Calculated properties

- HfZr2CN2 [Immm]: DFT (PBE) enthalpy of formation -1.54 eV/atom
- zinc germanium dinitride [R3m], neutral Va_Ge, biaxial ε∥ = -0.8%, (0001) plane in the ordered lattice's basis, cell size 28 atoms: revPBE+D3(BJ) (remark: doubtful: the moment doesn't fit the electron count, so bands are partly filled on this k-mesh) calculated max. energy gap near EF 0.425 eV, calculated HOMO-LUMO gap 0.000 eV [experiment: undoped ZnGeN2 (Pna21): band gap = 3.42 eV (powder)]
- fcc Ir [Fm-3m]: PBE+SOC N(E) within ~0.4 eV of EF 1.017 states/eV per atom
- hafnium(IV) selenide [P-3m1], Br_Se, -0.75% equibiaxial strain parallel to (0001), Br doping level 5.56%: PBE+D3(BJ) (remark: doubtful) cell spin magnetic moment 0.127 Bohr magnetons, maximum local spin moment 0.009 Bohr magnetons
- TiSSe [P3m1]: DFT-LDA average volume per atom 19.0 Å^3/atom
- Cs3Sn2PbI9 [P-3m1]: r2SCAN meta-GGA electron band mass 0.13 m₀
- 8H-SiC [P63mc]: DFT (PBE) unit-cell parameter a 3.095 Å, c lattice constant 20.24 Å [experiment: a = 3.079, c = 20.147 Å (8H, 300 K)]
- cupric selenide [P4/nmm], ultrathin sheet, 1L nanosheet: DFT-LDA N(E) within ~0.2 eV of EF 0.685 states/eV per atom
- plumbous bromide [P63mc]: HSE06@PBE calculated VBM–CBM gap 3.31 eV [experiment: PbBr2 (Pnma): optical gap = 3.93 eV (8 K, two-photon excitation spectroscopy)]
- In4GaAs5 [R3m], (11-20)-oriented surface, thickness t = 8.5 Å: DFT (PBEsol) mean nearest-neighbour distance 2.567 Å, film thickness (nucleus to nucleus) 7.081 Å, shortest interatomic distance 2.430 Å
- NaGeN [P63mc]: HSE06 hybrid DFT calculated VBM–CBM gap 2.45 eV
- greenockite (cadmium monosulfide), (10-10)-oriented surface, thickness t = 14.6 Å: DFT (PBE) valence band maximum below the vacuum level 5.94 eV [experiment: CdS (P63mc): ionisation energy = 7.26 eV (photoemission)]
- 1T-SnSSe, ultrathin sheet, 1L nanosheet: PBE0@PBE calculated VBM–CBM gap 2.32 eV [experiment: SnSSe (alloy, P-3m1): band gap = 1.59 eV (nanostructure, diffuse reflectance)]
- CuPt-ordered InAlP2 [R3m], (11-20) surface, 6.0 Å film: PET-OMAD-S (machine-learned potential) surface energy σ 0.85 J m-2
- LaLuY2O6 [P3m1]: DFT (PBE) electron band mass 1.67 m₀
- Zr3GeO8 [Cmmm], Cl_O (site 2 of 3), 1 in every 16 substituted: r2SCAN meta-GGA calculated max. energy gap near EF 2.885 eV, calculated HOMO-LUMO gap 0.000 eV
- BaCu [P63/mmc]: DFT (PBE) unit-cell parameter a 4.470 Å, c lattice constant 16.70 Å, mass per unit volume 4.617 g/cm³, mean nearest-neighbour distance 2.951 Å, shortest interatomic distance 2.581 Å [experiment: a = 4.499, c = 16.25 Å]
- columbium, (110)-cut slab, ≈12 Å thick, Nb → Ta substitution at the outermost Nb sites: WC N(E) within ~0.2 eV of EF 1.558 states/eV per atom
- ZrO2 [Pca21], (100) surface, 7.9 Å film: r2SCAN meta-GGA electron affinity 3.58 eV [experiment: ZrO2 (phase not stated): electron affinity = 2.5 eV]
- Bi3SbS3Te3 [Cm]: PBE+D3(BJ) average volume per atom 29.3 Å^3/atom
- Sn2Ge3Si3 [R3m]: GFN1-xTB (tight binding) GH 28.06 GPa, Hill Young's modulus EH 74.00 GPa, C11 105.9 GPa, C12 46.51 GPa, C13 45.83 GPa, C33 125.5 GPa
- SnSi3 [R-3m], In_Sn, 1 in every 8 substituted: DFT (PBEsol) N(E) within ~0.4 eV of EF 0.103 states/eV per atom
- TiPtSe2Te2 [Pm]: r²SCAN+rVV10 (remark: doubtful: it includes the strain energy of another functional's geometry) enthalpy of formation -0.70 eV/atom
- L12 Au3Li, (111)-oriented surface, thickness t = 11.5 Å: r²SCAN+D3(BJ) (remark: doubtful) N(E) within ~0.2 eV of EF 0.382 states/eV per atom